Calculated properties

## Au1 Gd3 In3 Pt2 (space group P-62m)
SevenNet-l3i5 (machine-learned potential) results
G<sub>H</sub>: 22.66 GPa
modulus of elasticity (Hill average): 62.60 GPa
second-order elastic constant C<sub>11</sub>: 127.5 GPa
second-order elastic constant C<sub>12</sub>: 84.56 GPa
second-order elastic constant C<sub>13</sub>: 75.00 GPa
second-order elastic constant C<sub>33</sub>: 89.41 GPa

## WPO4F (space group C2/c)
r2SCAN results
atomic volume: 13.2 A^3/atom

## C<sub>12</sub>H<sub>6</sub>Se<sub>6</sub> (space group C2/c)
vdW-DF3-opt1 results
remark: doubtful
harmonic average of the effective mass of holes over crystal directions: 3.613 m_0

## Ba1 F2 (space group P4/nmm)
r2SCAN+D3(BJ)-ATM+SOC results
atomic volume: 17.9 A^3/atom
measured: Ba1 F2 (Fm-3m): volume 19.86 Å³/atom (diffraction)

## α-CTa<sub>2</sub> (space group P-3m1)
r2SCAN results
cell length a: 3.113 Å
unit-cell edge length c: 4.947 Å
D<sub>calc</sub>: 14.95 g/cm^3
mean NN distance: 2.192 Å
minimum first-shell coordination distance d<sub>min</sub> of Ta: 2.192 Å
distance from tantalum to the furthest atom in its first coordination sphere: 2.192 Å
measured: a = 3.103, c = 4.938 Å (experimental value quoted from Bowman), density 14.9 g/cm³ (X-ray density)

## LaCoSi (space group P4/nmm)
r2SCAN results
net magnetic moment μ: 0.12 Bohr magnetons per atom

## Cs2 F6 Sn1 (space group Fm-3m)
PET-MAD-S 1.6+D3(BJ) (machine-learned potential) results
G<sub>H</sub>: 18.72 GPa
modulus of elasticity (Hill average): 42.28 GPa
second-order elastic constant C<sub>11</sub>: 43.46 GPa
second-order elastic constant C<sub>12</sub>: 6.80 GPa
second-order elastic constant C<sub>44</sub>: 18.98 GPa
Poisson's ratio (Hill): 0.129

## B2 HfRu
r2SCAN results
D<sub>calc</sub>: 13.84 g/cm^3
mean NN distance: 2.793 Å
cell length a: 3.225 Å
mean distance d<sub>avg</sub> of the 8 nearest atoms from the Hf site: 2.793 Å
measured: a = 3.233 Å (diffraction)